formula  space group  system  functional  remark  result  lab value
ZrMoCN  R3m  -  DFT (PBE)  -  atomic volume 11 Å3/atom  -
half-Heusler ScNiSb  F4̄3m  -  DFT (r2SCAN)  -  Poisson's ratio from the Hill-averaged bulk and shear moduli 0.231; longitudinal sound velocity vl (polycrystalline) 5.612 km/s; isotropic aggregate VS 3.320 km/s; elastic Debye temperature θD 412.0 K  -
CuCNTe  R3m  -  MACE-MPA-0 (machine-learned potential)  -  enthalpy of formation 0.2 eV/atom  -
Pb2Hg3Zn3S8  P3m1  -  DFT (PBE)  -  atomic volume 26 Å3/atom  -
GeSiO₄  P2₁  -1.2% biaxial strain in the (100) plane  DFT (PBE)  -  cell parameter a 5.073 Å; unit-cell parameter b 5.038 Å; lattice constant c 7.050 Å; calculated density 3.036 g/cm³; relative change in the (100) interplanar spacing 0.168 %  -
WS2  -  sheet, +1% biaxial strain in its plane  DFT (PBE)  -  ionization potential (IP) 5.7 eV  -
Se  R3̄  -  r2SCAN+D3(BJ)  -  calculated density 4.807 g/cm³; mean nearest-neighbor separation 2.368 Å; cell parameter a 11.25 Å; lattice constant c 4.481 Å; shortest Se–X distance (X any atom) 2.368 Å  density 4.71 g/cm³ (rhombohedral Se6), a = 11.362, c = 4.429 Å (rhombohedral Se6 (cyclohexaselenium), 293 K, X-ray diffraction)
Mo₄SeTe₇  Pm  -0.8% biaxial strain in the (001) plane  rev-vdW-DF2  -  computed minimum direct energy gap 0.767 eV  -
AgAuAl  R3m  -  SevenNet-l3i5 (machine-learned potential)  -  incompressibility 103 GPa  -
Li2AgPb  F-43m  -  PET-OMat-S (machine-learned potential)  -  enthalpy of formation -0.3 eV/atom  -
tetragonal perovskite SrZrO₃  -  -  DFT (PBE)  -  cell parameter a 5.810 Å; lattice constant c 8.396 Å; calculated density 5.317 g/cm³; mean nearest-neighbor separation 2.208 Å; min. O–1NN distance 2.099 Å; longest O–neighbour distance in the first coordination sphere 2.108 Å  a = 5.85, c = 8.295 Å (tetragonal, high-temperature form, above 900 C), density 5.3 g/cm³ (tetragonal perovskite, 1173 K, theoretical density)
Ta₂O₅  Cmmm  +3% uniaxial strain along [100]  DFT (PBE)  -  atomic volume 14 Å3/atom  unstrained Ta2O5 (Pmmm): volume 12.73 Å³/atom (diffraction)
Zr2Ti2NbN5  Immm  -  LAK  -  atomic volume 11 Å3/atom  -
TiMoAl₄  Amm2  -  EAM (force field)  doubtful: it relaxed to a cell whose proportions differ from the given one's by over 8%; without LO-TO splitting  highest Γ-point phonon frequency 277 1/cm  -
TaRu₂  Fd3̄m  -  DFT (PBEsol)  -  D(E) averaged from about 0.2 eV below to about 0.2 eV above EF 1.225 states/eV per atom  -
VTaC₂  P6̄  -  MACE-MPA-0 (machine-learned potential)  -  G_VRH 45.20 GPa; aggregate Young's modulus Y (VRH) 127.4 GPa; elastic constant C11 254.5 GPa; elastic constant C12 224.5 GPa; elastic constant C13 175.0 GPa; elastic constant C33 498.2 GPa  -